Calculations on TiHfMg<sub>2</sub>P<sub>4</sub> (space group P-1) with DFT (PBEsol) yield a volume per atom of 18 Å3/atom.
With DFT (PBEsol), we obtain for Lu substituting for Mo in MoIr3 (space group P63/mmc) (1 in 6) a substitutional energy of -0.8 eV.
With hybrid DFT (HSE06), we obtain for VLi<sub>3</sub>O<sub>4</sub> (space group P2/c) a volume per atom of 8 Å3/atom. Measurements on VLi3O4 (Pmn21) find a volume of 10.65 Å³/atom (diffraction).
Calculations on a neutral F vacancy in LiBrF4 (space group I-4) (48-atom cell) with PBEsol+SOC yield a total spin moment m<sub>s</sub> of the cell of 0.993 μB, a maximum site-projected spin moment of 0.427 μB and a max. abs. orbital moment on a single atom of 0.020 μB.
Calculations on Al on the Zn site (AlZn) (5-fold site) in Zn<sub>2</sub>PdCaGe (space group C2) (substituted fraction x = 1/10) with DFT (r2SCAN) yield a substitutional energy of -0.3 eV.
With BEEF-vdW, we obtain for Sn<sub>3</sub>Cu<sub>10</sub> (space group P6<sub>3</sub>/m) (remark: doubtful: it includes the strain energy of another functional's geometry) a ΔE<sub>f</sub> of 0.0 eV/atom.
With hybrid DFT (HSE06), we obtain for Pd<sub>2</sub>Ni<sub>2</sub>ZrHf<sub>2</sub>As<sub>4</sub> (space group Fmm2) a ΔE<sub>f</sub> of -0.9 eV/atom.
Calculations on Ti<sub>8</sub>C<sub>4</sub>NO<sub>3</sub> (space group R-3m) with PBEsol+DMFT yield a maximum dynamically screened moment of a d shell in the paramagnetic state of 0.070 μB and a max. instantaneous d moment of 1.508 μB.
With DFT (r2SCAN), we obtain for Sn<sub>2</sub>MnSbO<sub>8</sub> (space group Cmmm) a length of lattice vector a of 6.516 Å, a b of 6.626 Å and a lattice constant c of 6.380 Å.
With MACE-MPA-0 (machine-learned potential), we obtain for Hg substituting for Al in Ta2AuAl (space group P4/mmm) (1 in 8) a substitutional energy of 1.4 eV.
With DFT (r2SCAN), we obtain for Ni<sub>8</sub>PtPdCo<sub>4</sub>Mn<sub>2</sub> (space group I-42m) a near-Fermi-level density of states (DOS, window half-width ≈ 0.4 eV) of 0.884 states/eV per atom, a spin polarization near the Fermi level of -62.77 % and a maximum site-projected spin moment of 3.512 μB.
Calculations on a (100)-oriented CoFeLaB<sub>2</sub> surface (space group I-4m2) (slab thickness = 7.3 Å) with hybrid DFT (HSE06) yield a near-Fermi-level density of states (DOS, window half-width ≈ 0.2 eV) of 0.293 states/eV per atom.